r2SCAN+U run on orthorhombic Ge1 Na1 O4 V1 in No. 62 finished: largest atomic moment = 1.54 μB, magnetisation = 0.00 T, lead of parallel spins over the best other order = -3 meV per magnetic atom
r2SCAN+D4 run on orthorhombic C2 F1 N1 O1 S1 in No. 62 finished: density = 1.88 g/cm³, energy above competing phases = 375 meV/atom
r2SCAN+rVV10 run on Mg(OH)2·H2O in P1 finished: energy of formation = -1.6 eV per atom
r2SCAN run on VSi2 in I4/mmm finished: volume = 13 Å³ per atom [experimental value: VSi2 (P6422): volume 12.82 Å³/atom (diffraction)]
r2SCAN run on rhombohedral YBO₃ (yttrium borate) in No. 167 finished: density = 4.13 g/cm³, energy above competing phases = 32 meV/atom, cohesive energy = 7.11 eV/atom
PBE run on tetragonal K1 Li2 S2 in No. 139 finished: volume = 20 Å³ per atom
PBE run on NaSbF6 in R-3 finished: volume = 18 Å³ per atom [experimental value: NaSbF6 (Fm-3m): volume 17.13 Å³/atom (diffraction)]
HSE06 run on orthorhombic Al1 K2 Na1 P2 in No. 72 finished: calculated band gap = 2.4 eV
BEEF-vdW against the same mixture run on tetragonal F3 Li3 Ni1 O1 in No. 123, compare: mixture finished: energy in BEEF-vdW above the mixture of its competing phases = 65 meV per atom
r2SCAN+rVV10 run on trigonal Ni1 Sb2 V1 in No. 164 finished: volume = 19 Å³ per atom
r2SCAN+rVV10 run on TlAgTe in P213 finished: volume = 30 Å³ per atom [experimental value: TlAgTe (Pnma): volume 27.63 Å³/atom (diffraction)]
r2SCAN+rVV10 run on CsBaBi in P63/mmc finished: density = 6.15 g/cm³, cohesive energy = 2.79 eV/atom
PBE run on TaPt2 in Cmcm finished: density = 19.25 g/cm³, energy above competing phases = -61 meV/atom, cohesive energy = 7.16 eV/atom, states at Fermi level = 0.39 per eV per atom
r2SCAN run on orthorhombic Na1 Ni1 O3 Rb2 in No. 38 finished: volume = 18 Å³ per atom
HSE06 run on tetragonal As2 Cu1 Mn2 Na1 in No. 109 finished: calculated band gap = 1.2 eV
r2SCAN+rVV10 run on cubic K1 P1 Ru1 in No. 198 finished: net moment = 0.0 μB per atom
r2SCAN, averaged at 300 K run on tetragonal Cl1 Cr2 Cu1 S1 Se2 in No. 76 finished: mean hole mass = 3.54 mₑ
HSE06 run on orthorhombic Ca2 Co1 O4 in No. 62 finished: largest atomic moment = 3.07 μB, magnetisation = 0.00 T, lead of parallel spins over the best other order = -4 meV per magnetic atom
PBE run on orthorhombic B2 Mg1 O1 Ti2 in No. 65 finished: volume = 11 Å³ per atom
r2SCAN run on tetragonal B2 Ta2 Tc1 in No. 127 finished: volume = 12 Å³ per atom
r2SCAN+rVV10 run on PbIF in P4/nmm finished: bulk modulus = 27 GPa
r2SCAN run on tetragonal La3 N3 Ta4 in No. 129 finished: density = 10.56 g/cm³, cohesive energy = 6.63 eV/atom, states at Fermi level = 0.60 per eV per atom
r2SCAN run on tetragonal Ba1 Ge2 Mn2 in No. 139 finished: largest atomic moment = 3.92 μB, magnetisation = 0.00 T, size of the spin polarisation at Fermi level = 0.0 %, lead of parallel spins over the best other order = -92 meV per magnetic atom [experimental value: ordered moment 3.66 μB (for Mn, 2 K, neutron powder diffraction)]
r2SCAN run on thorutite (thorium titanate) finished: energy of formation = -3.6 eV per atom [experimental value: formation enthalpy -3097 kJ/mol (298 K, oxide melt drop solution calorimetry)]